DFT results

Measurements on Hf0.5Ti0.5O2 (orthorhombic, Pbcn) find an optical gap of 3.42 eV (nanostructure, nanocrystalline sputtered film, allowed indirect transition, optical transmission). HSEsol predicts that ordered Hf$_{0.5}$Ti$_{0.5}$O$_{2}$ in I$\bar{4}$m2, #119 (+2.4% equibiaxial strain in (001), other strain components zero) has a calculated E$_{g}$ of 3.59 eV.
Experimentally, unstrained GaAs (F-43m) has a volume of 22.59 Å³/atom (diffraction). bond-order (force field) predicts that GaAs (-4.5% [111] uniaxial strain) has a volume of 22.2 Å³/atom.
PBEsol predicts that PbTi$_{2}$HfO$_{6}$ in P4/mmm, #123 (remark: doubtful: it includes the strain energy of another functional's geometry) has an enthalpy of formation of -2.46 eV per atom.
PBEsol predicts that pyrite-type ZnSe2 in Pa-3 has a bulk modulus of 68 GPa.
PBE predicts that YTaO4 in P-4m2 (at 6 GPa) has a relative volume variation of -3.323 %.
PBEsol gives ordered Mg$_{0.25}$Cd$_{0.75}$S in R3m, #160 (+0.8% [0001] uniaxial strain) a strain energy of 0.270 meV atom⁻¹ and a tension-positive uniaxial stress of 0.557 GPa.
HSE06@PBE predicts that MoSSe in P$\bar{6}$m2, #187 has a calculated minimum direct energy gap of 1.423 eV.
LDA predicts that a sheet of AgCrP2Se6 (+1.2% uniaxial strain in its plane, at right angles to a shortest lattice vector) has a largest atomic spin magnetic moment of 3.190 μB.
When unstrained VCl2 (hexagonal, P-3m1) is measured, the density is 3.09 g/cm³. PBE+D3(BJ) predicts that VCl$_{2}$ in C2/m, #12 ((001)-plane biaxial strain: +0.75%) has a lattice constant a of 5.873 Å, a unit-cell edge length b of 3.609 Å, a unit cell dimension c of 5.759 Å, a density of 3.317 g cm⁻³, an average distance from each atom to its closest neighbor of 2.452 Å and a shortest V–neighbor distance in the first coordination shell of 2.452 Å.
r²SCAN+D3(BJ)-ATM gives SnSi5C6 in P3m1 (-4.5% uniaxial strain along [0001], other dimensions held) a calculated minimum direct energy gap of 2.704 eV.
PBEsol gives CoPt$_{3}$Si$_{4}$ in Pm, #6 (shear strain of +4.5% between the [010] and [001] directions) a calculated E$_{g}$ of 0.00 eV.
PBEsol gives Sr$_{2}$CuWO$_{6}$ in Fm$\bar{3}$m, #225 an enthalpy of formation of -2.29 eV per atom.
PBE gives La$_{2}$FeAlO$_{6}$ in Fm$\bar{3}$m, #225 (remark: not the ground state) a lattice constant a of 7.631 Å, a density of 6.826 g cm⁻³ and an average distance from each atom to its closest neighbor of 2.056 Å.
LDA predicts that La$_{2}$FeCoSi$_{2}$ in P$\bar{4}$m2, #115 has a N(E) within ~0.2 eV of E$_{F}$ of 0.544 states/eV per atom.
PBEsol predicts that KHgAs$_{3}$O$_{6}$ in R3, #146 has a bulk modulus of 29 GPa.
Experimentally, BiTe (P-3m1) has a highest zone-centre phonon of 128 cm⁻¹ (film, Raman at room temperature). PET-OMAD-S (machine-learned potential) gives BiTe in Fm$\bar{3}$m, #225 (+1.5% equibiaxial strain in (110), other strain components zero) (remark: without LO-TO splitting) a top zone-centre optical mode of 100 cm⁻¹.
HSE06 gives Y$_{2}$ScInN$_{4}$ in P2/m, #10 a calculated E$_{g}$ of 1.84 eV.
r²SCAN+D3(BJ) predicts that ZnCd3Te4 in P-43m has a calculated E$_{g}$ of 1.48 eV.
PBEsol gives NbMo$_{5}$ in Cmmm, #65 (+2% equibiaxial strain in (001), other strain components zero) a N(E) within ~0.2 eV of E$_{F}$ of 0.554 states/eV per atom and a mean biaxial stress (tension positive) of 10.79 GPa.
PET-OMAD-S+D3(BJ) (machine-learned potential) predicts that ordered Hf$_{0.5}$Zr$_{0.5}$Cl$_{4}$ in P2, #3 ((001)-plane biaxial strain: -0.75%) has a volume of 25.2 Å³/atom.
Measurements on MoB2 (phase not stated) find a formation enthalpy of -23 kcal/mol, or -0.332 eV/atom (298 K). PET-OMat-S (machine-learned potential) gives beta-MoB$_{2}$ an enthalpy of formation of -0.44 eV per atom.
Experimentally, NbN (hexagonal) has a formation enthalpy of -56.8 kcal/mol. PBE gives NbN in Fm-3m an enthalpy of formation of -1.01 eV per atom.
r2SCAN gives CsRbSr$_{2}$Cl$_{6}$ in Amm2, #38 ((001)-plane biaxial strain: +1%) a lattice constant a of 10.93 Å, a unit-cell edge length b of 4.371 Å, a unit cell dimension c of 13.98 Å, a density of 3.015 g cm⁻³, an average distance from each atom to its closest neighbor of 2.991 Å and a shortest Sr–neighbor distance in the first coordination shell of 2.861 Å.
When unstrained MgO (Fm-3m) is measured, the volume is 9.28 Å³/atom (77 K, diffraction). SevenNet-l3i5+D3(BJ) (machine-learned potential) predicts that MgO in P42/mnm (+2% uniaxial strain along [001]) has a volume of 12.4 Å³/atom.
When unstrained CsAuSe (Cmcm) is measured, the volume is 35.34 Å³/atom (diffraction). r2SCAN gives CsAuSe in Cmcm, #63 ((001)-plane biaxial strain: +1.5%) a volume of 37.6 Å³/atom.
PBEsol gives Ba$_{2}$AlTaO$_{6}$ in P4/mmm, #123 a volume of 12.7 Å³/atom.
BLYP predicts that Pb$_{3}$Ti$_{2}$SnO$_{9}$ in Cm, #8 has an enthalpy of formation of -2.20 eV per atom.
RPBE predicts that a freestanding sheet of CrSnTe$_{3}$ has a calculated E$_{g}$ of 0.22 eV.
PBE+U predicts that YMn2SbO6 in R3 has a largest atomic spin magnetic moment of 4.600 μB.
In experiments on YF3 (Pnma), the electronic permittivity is 2.289 (along a, 295 K, polarized infrared reflectance) and the refractive index is 1.46 (at 2500 nm). PBEsol predicts that YF$_{3}$ in R$\bar{3}$c, #167 has an average ε$_{∞}$ of 1.986, a directionally averaged long-wavelength refractive index of 1.409 and a n$_{e}$ − n$_{o}$ of 0.000.
PBE predicts that γ-Nb4N3 in I4/mmm (-1.5% biaxial strain in the (110) plane) has a (110) out-of-plane strain of 1.208 %.
r2SCAN predicts that HgZnSe2 in P63mc (remark: without LO-TO splitting) has a top zone-centre optical mode of 229 cm⁻¹.